Computed values

monoclinic Co2IrRuSc2 (#12); MACE-MPA-0 (machine-learned potential); G_Hill 57.21 GPa; isotropic Young's modulus in the Voigt–Reuss–Hill (VRH) scheme 153.6 GPa; maximum zone-centre vibrational frequency of the computational cell 276.9 1/cm; enthalpy of mixing ΔH_mix from the R-3m end members Sc2Ru3Ir and Sc2Co3Ir -1.575 meV atom⁻¹; Poisson's ratio (Voigt–Reuss–Hill average) 0.342; aggregate compressional wave velocity V_P 5.108 km/s
KNaSbH (P3m1); r2SCAN+D3(BJ)-ATM; E_form -0.38 eV atom⁻¹
tetragonal ordered Si0.5Ge0.5 (#95), +1.2% axial strain in the [001] direction; WC; volume per atom 21.9 A^3/atom
orthorhombic CHf2N2V (#44); DFT (PBEsol) (remark: not the ground state; doubtful; without LO-TO splitting); highest Γ-point phonon frequency 686 1/cm
ZrGeO4 (I-4m2); HSE06+BSE; E_B of the lowest-lying direct exciton 0.686 eV; energy of the first bright exciton 4.513 eV; n at 589 nm including e–h interaction 2.052
A15 PdV3; DFT (PBEsol); volume per atom 13.4 A^3/atom; vs experiment: volume = 13.96 Å³/atom (diffraction)
monoclinic O8Ta2W (#8), ε_biax = +1.5% in the (001) plane; hybrid DFT (HSE06) (remark: without LO-TO splitting); highest Γ-point phonon frequency 960 1/cm
tetragonal MoNb4 (#87); PET-OMAD-S (machine-learned potential); C44 30.59 GPa; Poisson's ratio (Voigt–Reuss–Hill average) 0.386; aggregate compressional wave velocity V_P 4.934 km/s; S-wave velocity of the polycrystalline material 2.124 km/s; Debye characteristic temperature from elastic data 277.5 K
trigonal O2SeY2 (#164); sX-LDA; computed smallest valence-to-conduction band gap at the same k-point 2.957 eV
cubic HfNiPtZn (#216); hybrid DFT (HSE06); K_0 173 GPa
tetragonal LuO8V2Y (#119); CHGNet 0.3.0 (machine-learned potential); K_0 122 GPa
Zn3Si (Pmmm); DFT (r2SCAN); computed energy gap 0.00 eV